tin titanium carbide (SnTiC₂) (space group R3̄m), under 3 GPa by WC => near-Fermi-level density of states (DOS, window half-width ≈ 0.2 eV) 0.208 states/eV per atom, mean Fermi speed 5.135 10⁵ m/s
cobalt nickel boride (CoNi₃B₂) (space group Fmm2), +1% uniaxial deformation along [001] by DFT (PBEsol) => near-Fermi-level density of states (DOS, window half-width ≈ 0.2 eV) 0.742 states/eV per atom, degree of spin polarisation around E_F -15.01 %, highest spin magnetic moment among all atomic sites 0.517 Bohr magnetons, strain energy E_s 1.025 meV per atom, uniaxial stress (+ tensile, − compressive) 3.646 GPa
V₂NP (space group R3̄m) by DFT (PBE) => near-Fermi-level density of states (DOS, window half-width ≈ 0.2 eV) 0.707 states/eV per atom, mean Fermi speed 2.538 10⁵ m/s
AsTe (space group Fm-3m) by DFT (PBE) (remark: doubtful) => near-Fermi-level density of states (DOS, window half-width ≈ 0.2 eV) 0.568 states/eV per atom, mean Fermi speed 14.33 10⁵ m/s
CuInTe2 (space group R3m) by DFT (PBEsol) => near-Fermi-level density of states (DOS, window half-width ≈ 0.2 eV) 0.132 states/eV per atom, mean Fermi speed 4.094 10⁵ m/s
Ru2NiSi6 (space group P-3m1) by DFT-LDA => near-Fermi-level density of states (DOS, window half-width ≈ 0.2 eV) 0.404 states/eV per atom
Al₂B₂N₃Sb (space group P3m1) by revPBE => near-Fermi-level density of states (DOS, window half-width ≈ 0.2 eV) 0.200 states/eV per atom
vanadium pentasulfide (space group P2/m), under 1.5 GPa by DFT-LDA => near-Fermi-level density of states (DOS, window half-width ≈ 0.2 eV) 0.598 states/eV per atom, degree of spin polarisation around E_F 17.40 %, highest spin magnetic moment among all atomic sites 0.471 Bohr magnetons
Ta3W2C5 (space group R-3m), +5.4% shear strain between [1-100] and [11-20] by r2SCAN+rVV10 => near-Fermi-level density of states (DOS, window half-width ≈ 0.2 eV) 0.325 states/eV per atom, strain energy E_s 21.64 meV per atom, shear component of the stress tensor 11.62 GPa
CdSiAsCl (space group P3m1) by rev-vdW-DF2 (remark: doubtful) => near-Fermi-level density of states (DOS, window half-width ≈ 0.2 eV) 0.241 states/eV per atom
Sr3Ca3Au2ZnHg (space group Amm2) by DFT (PBEsol) => near-Fermi-level density of states (DOS, window half-width ≈ 0.2 eV) 0.576 states/eV per atom
GeSiCSn (space group Pmm2) by r2SCAN+rVV10 => near-Fermi-level density of states (DOS, window half-width ≈ 0.2 eV) 0.269 states/eV per atom
Hf2ZrSe4Te2 (space group P3m1), -1% biaxial strain in the (0001) plane by optB88-vdW => near-Fermi-level density of states (DOS, window half-width ≈ 0.2 eV) 0.195 states/eV per atom
molybdenum rhenium telluride (MoReTe₄) (space group P6̄m2) by DFT (PBE) => near-Fermi-level density of states (DOS, window half-width ≈ 0.2 eV) 0.554 states/eV per atom, degree of spin polarisation around E_F 28.07 %
MoCrC2 (space group P-3m1) by LAK => near-Fermi-level density of states (DOS, window half-width ≈ 0.2 eV) 0.437 states/eV per atom, mean Fermi speed 2.878 10⁵ m/s
MoAl2 (space group P4/mmm), -1.5% biaxial strain in the (001) plane by DFT (PBE) => near-Fermi-level density of states (DOS, window half-width ≈ 0.2 eV) 0.500 states/eV per atom, mean Fermi speed 4.386 10⁵ m/s, strain energy E_s 5.325 meV per atom, average in-plane stress (tensile positive) -2.909 GPa
Nb3Mo3Al2 (space group R32), +2% biaxial strain in the (0001) plane, other dimensions held by revPBE => near-Fermi-level density of states (DOS, window half-width ≈ 0.2 eV) 1.011 states/eV per atom, strain energy E_s 15.74 meV per atom, average in-plane stress (tensile positive) 7.383 GPa
ZrPd2NiGe4 (space group Pm) by DFT-LDA => near-Fermi-level density of states (DOS, window half-width ≈ 0.2 eV) 0.485 states/eV per atom
thorium technetium silicide (ThTc₂Si₂) (space group I4/mmm), under biaxial strain of +1.6% in the (001) plane, other dimensions fixed by WC+SOC => near-Fermi-level density of states (DOS, window half-width ≈ 0.2 eV) 0.837 states/eV per atom
silver bismuth selenide (space group P3m1), using the AuBiSe₂ cell parameters by PBE+D3(BJ) => near-Fermi-level density of states (DOS, window half-width ≈ 0.2 eV) 0.144 states/eV per atom
scandium gold nitride (Sc₃AuN) (space group Pm3̄m) by revTPSS => near-Fermi-level density of states (DOS, window half-width ≈ 0.2 eV) 1.290 states/eV per atom
Si2CGe (space group Pm), at 1.5 GPa by SCAN => near-Fermi-level density of states (DOS, window half-width ≈ 0.2 eV) 0.055 states/eV per atom
MnS (space group P63/mmc) by DFT (PBEsol) (remark: doubtful) => near-Fermi-level density of states (DOS, window half-width ≈ 0.2 eV) 0.345 states/eV per atom
Ga₂NP (space group P3m1) by DFT (PBE) => near-Fermi-level density of states (DOS, window half-width ≈ 0.2 eV) 0.079 states/eV per atom
copper tin zinc oxide (CuSn₂ZnO₄) (space group P4mm) by r2SCAN meta-GGA => near-Fermi-level density of states (DOS, window half-width ≈ 0.2 eV) 0.255 states/eV per atom
alpha-titanium by DFT (PBE) => near-Fermi-level density of states (DOS, window half-width ≈ 0.2 eV) 1.092 states/eV per atom, mean Fermi speed 2.714 10⁵ m/s, isotropic shear modulus μ (Hill approximation) 45.71 GPa, E_Hill 120.7 GPa, elastic stiffness c11 172.1 GPa, elastic stiffness c12 85.22 GPa; vs measured: shear modulus = 44 GPa, Young's modulus = 116 GPa (α, hcp, annealed), C11 = 162 GPa (hcp alpha, single crystal, ultrasonic), C12 = 92 GPa (hcp)
Co-Ga-Al compound Co₂GaAl (space group P4/mmm), (110)-plane biaxial strain: +1% by RPBE => near-Fermi-level density of states (DOS, window half-width ≈ 0.2 eV) 0.564 states/eV per atom, mean Fermi speed 2.452 10⁵ m/s, strain energy E_s 2.460 meV per atom, average in-plane stress (tensile positive) 3.172 GPa
TiMoSi (space group P-62m), on the lattice of TiCoSi by DFT-LDA => near-Fermi-level density of states (DOS, window half-width ≈ 0.2 eV) 0.876 states/eV per atom
SiSn (space group Pm3̄m) by r2SCAN meta-GGA => near-Fermi-level density of states (DOS, window half-width ≈ 0.2 eV) 0.497 states/eV per atom, mean Fermi speed 15.28 10⁵ m/s, total energy with respect to the I4̄m2 structure 201.6 meV per atom
Co-Cu compound CoCu₄ (space group R3̄m) by MS2 => near-Fermi-level density of states (DOS, window half-width ≈ 0.2 eV) 0.395 states/eV per atom, degree of spin polarisation around E_F -25.40 %, highest spin magnetic moment among all atomic sites 1.850 Bohr magnetons
iron aluminum hydride (Fe₃AlH) (space group Pm3̄m) by DFT (PBEsol) => near-Fermi-level density of states (DOS, window half-width ≈ 0.2 eV) 0.738 states/eV per atom, degree of spin polarisation around E_F -80.61 %, highest spin magnetic moment among all atomic sites 2.062 Bohr magnetons
molybdenum tungsten nitride (MoWN₂) (space group P6̄m2), (0001)-plane biaxial strain: -1% by DFT (PBEsol) => near-Fermi-level density of states (DOS, window half-width ≈ 0.2 eV) 0.518 states/eV per atom, strain energy E_s 4.583 meV per atom, average in-plane stress (tensile positive) -7.176 GPa